First-principles data

- LiMoRuGa in F-43m, at 600 K: r²SCAN frequency ω at which the normalized cumulative κ$_{L}$ of 100 nm grains reaches 50% 110 1/cm, frequency ω at which the normalized cumulative κ$_{L}$ of 100 nm grains reaches 90% 197 1/cm
- bixbyite thulium oxide, for T = 600 K: r²SCAN lattice contribution to the thermal conductivity 6.9 W/mK, lattice thermal conductivity without isotope scattering 6.9 W/mK, lattice thermal conductivity at a crystallite size of 100 nm 4.3 W/mK, thermal diffusivity α (lattice only) 2.5 mm²/s, constant-volume heat capacity 2.79 MJ/(m³ K), heat-capacity-weighted anharmonic phonon linewidth as a percentage of frequency 2.8
- CaAu$_{2}$(SO$_{4}$)$_{4}$ in C2/m, #12, free holes: r2SCAN + SOC (remark: The holes are so heavy that they may hop rather than move in bands, which the calculation assumes) thermopower S with 1e+18 carriers/cm³ at 300 K 766 μV K⁻¹, thermopower S with 1e+19 carriers/cm³ at 300 K 568 μV K⁻¹, thermopower S with 1e+20 carriers/cm³ at 300 K 369 μV K⁻¹, thermopower S with 1e+21 carriers/cm³ at 300 K 162 μV K⁻¹
- BaP$_{15}$ in P$\bar{1}$, #2, for T = 300 K: r2SCAN+rVV10 phonon frequency at which cumulative κ$_{lat}$ reaches 50% of the total 43 1/cm, phonon frequency at which cumulative κ$_{lat}$ reaches 90% of the total 170 1/cm
- BaPtF6 in R-3m, electrons: HSE06 + SOC thermopower S with 1e+18 carriers/cm³ at 900 K -861 μV K⁻¹, thermopower S with 1e+19 carriers/cm³ at 900 K -663 μV K⁻¹, thermopower S with 1e+20 carriers/cm³ at 900 K -465 μV K⁻¹, thermopower S with 1e+21 carriers/cm³ at 900 K -266 μV K⁻¹
- Sr$_{3}$BiP in Pnma, #62, for T = 600 K: r2SCAN+rVV10 median mean free path (MFP) of heat-conducting phonons 2.2 nm, thermal-conductivity-weighted median phonon group velocity 1.4 km s⁻¹, median τ of heat-carrying phonons 1.9 ps
- BST50 (BaSrTi$_{2}$O$_{6}$) in I4mm, #107, Sr 3d5/2 XPS peak: HSE VBM-referenced binding energy (BE) 129.99 eV
- TaMnFeSn in F$\bar{4}$3m, #216: r²SCAN upper limit of the phonon spectrum 254 1/cm, mean phonon frequency 168 1/cm, Θ$_{D}$ from the first moment of the phonon DOS 323 K, width of the largest phonon bandgap 21 1/cm, vibrational energy at 0 K 31.3 meV atom⁻¹, heat capacity per unit mass at constant volume and 298 K 0.229 J/g·K
- Ca3Al2Ge3O12 in Ia-3d: r²SCAN vibrational Helmholtz free energy at 50 K 77 meV atom⁻¹, vibrational Helmholtz free energy at 100 K 76 meV atom⁻¹, vibrational Helmholtz free energy at 200 K 70 meV atom⁻¹, vibrational Helmholtz free energy at 298 K 58 meV atom⁻¹, vibrational Helmholtz free energy at 600 K -15 meV atom⁻¹, vibrational Helmholtz free energy at 1000 K -165 meV atom⁻¹
- K$_{2}$Zn$_{4}$Mn$_{2}$Si$_{4}$O$_{15}$ in Imm2, #44, for T = 300 K: r2SCAN+U lattice contribution to the thermal conductivity 1.3 W/mK, lattice thermal conductivity without isotope scattering 1.3 W/mK, lattice thermal conductivity at a crystallite size of 100 nm 1.1 W/mK, thermal diffusivity α (lattice only) 0.59 mm²/s, constant-volume heat capacity 2.19 MJ/(m³ K), heat-capacity-weighted anharmonic phonon linewidth as a percentage of frequency 8.0
- Ag$_{3}$NbSe$_{2}$S$_{2}$ in Cmm2, #35: r2SCAN + SOC intrinsic thermopower at 900 K with a scattering rate proportional to the density of states 697 μV K⁻¹
- sodium indium tungstate (NaInW$_{2}$O$_{8}$) in P2/c, #13: r²SCAN hole–LO-phonon Fröhlich coupling α$_{h}$ 5.28, hole polaron binding energy 370 meV, average longitudinal optical (LO) phonon energy 66 meV
- PtGeS$_{4}$ in C2/m, #12, for T = 600 K: r2SCAN+rVV10 phonon frequency at which cumulative κ$_{lat}$ reaches 50% of the total 64 1/cm, phonon frequency at which cumulative κ$_{lat}$ reaches 90% of the total 142 1/cm
- K$_{2}$PbBe$_{2}$F$_{8}$ in R$\bar{3}$m, #166: r²SCAN cell volume per atom 13 Å³/atom; vs experiment: volume 13.55 Å³/atom (diffraction)
- Ba$_{6}$Te$_{5}$Se in C2/m, #12, electrons as charge carriers: r2SCAN + SOC thermopower S with 1e+18 carriers/cm³ at 300 K -492 μV K⁻¹, thermopower S with 1e+19 carriers/cm³ at 300 K -296 μV K⁻¹, thermopower S with 1e+20 carriers/cm³ at 300 K -122 μV K⁻¹, thermopower S with 1e+21 carriers/cm³ at 300 K -26 μV K⁻¹
- Zn$_{2}$TeS in Cm, #8: r2SCAN + SOC n$_{i}$ at 900 K 2e+15 cm⁻³